Calculated properties

According to DFT (PBEsol), monoclinic CsKAgSb [P21/m] (-1.2% biaxial strain in the (001) plane) has a total energy per atom referenced to zero strain of 0.615 meV per atom and an average in-plane stress (tensile positive) of -0.223 GPa. At the DFT (PBEsol) level, orthorhombic TiNiSi2 [Pmn21] shows a resistivity ρ at 300 K of 43.8 uOhm cm. At the SOGGA11 level, TiZr3N4 [Pmmm] shows a D(E) averaged from about 0.2 eV below to about 0.2 eV above EF of 0.359 states/eV per atom. At the DFT-LDA level, monoclinic SnBr2I2 [C2/c] (at 1.5 GPa) shows a cell volume per atom of 33.4 Å³/atom. At the r2SCAN meta-GGA level, rhombohedral CdAlAsS [R3m] shows a computed band-gap energy of 1.75 eV. At the DFT (PBEsol) level, Ga2Al2N3As [P3m1] (at 20 GPa) shows a D(E) averaged from about 0.2 eV below to about 0.2 eV above EF of 0.243 states/eV per atom. At the HSE06 hybrid DFT level, LiTe2S [Cm] shows a computed band-gap energy of 0.00 eV. According to r2SCAN meta-GGA, triclinic CdGaAlSSe3 [P1] (-1% biaxial strain in the (001) plane) has a cell volume per atom of 25.1 Å³/atom. According to HSE06 hybrid DFT, monoclinic Ag2Al2STeSe2 [C2] has a formation energy of -0.72 eV atom⁻¹. At the r2SCAN meta-GGA level, monoclinic TiGe3Te8 [P2] shows a ρ of 5.932 g/cc, a mean nearest-neighbour distance of 2.812 Å, a lattice parameter a of 5.969 Å, a b of 7.847 Å, a lattice constant c of 7.693 Å and a ∠(a, c) of the conventional cell of 91.95 degrees. At the rev-vdW-DF2 level, tetragonal Zr2TaNbGe2 [P-4m2] shows a cell volume per atom of 18.7 Å³/atom. At the PET-OMat-S (machine-learned potential) level, cubic VInF3 [Pm-3m] (-1% biaxial strain in the (111) plane) shows a cell volume per atom of 15.4 Å³/atom. At the BEEF-vdW level, SrCu2O3 [Pmmn] (-0.5% uniaxial strain along [001]) shows a cell volume per atom of 13.9 Å³/atom. At the SevenNet-0 (machine-learned potential) level, cubic VFeCoGa [F-43m] (+0.8% biaxial strain in the (001) plane) shows a cell volume per atom of 11.9 Å³/atom. According to MACE-MPA-0 (machine-learned potential), monoclinic Pd2P4SO11 [P2] has a G_Hill of 22.77 GPa, an E_VRH of 55.17 GPa, a Γ-point frequency of the computational cell's topmost phonon branch of 1100 cm-1, a Poisson's ratio (Voigt–Reuss–Hill average) of 0.212, an aggregate compressional wave velocity VP of 4.407 km s⁻¹ and an aggregate shear-wave velocity VS of 2.665 km s⁻¹. According to HSE06 hybrid DFT, wurtzite ZnTe [P63mc] (+2.4% shear strain between [11-20] and [0001]) has a computed band-gap energy of 2.24 eV. Experiment gives ZnTe (P63mc) a band gap of 2.3 eV (nanostructure, micro-photoluminescence of single nanowires at room temperature).